First-principles data

Experiment gives CoPt3 (Pm-3m) a volume of 14.06 Å³/atom (diffraction). Within PBEsol, CoPt3 (Pm-3m) is found to have an average volume per atom of 14.0 Å³ per atom. Within r2SCAN, orthorhombic Al1 Co3 Rh3 Ta1 (Amm2) (+2.25% shear deformation between [001] and [010]) is found to have an average nearest-neighbor distance of 2.547 angstrom, a minimum first-shell distance around Al of 2.542 angstrom and a longest Al–X distance (X = first-shell neighbor) of 2.768 angstrom. Within MACE-MPA-0 (machine-learned potential), trigonal Hf1 S6 Zr2 (P-3m1) is found to have a bulk modulus of 84 GPa. Within revTPSS, orthorhombic Pb1 S4 Sn1 Zn2 (Pmmm) is found to have an average DOS within approximately ±0.2 eV of the Fermi level of 0.199 states/eV per atom.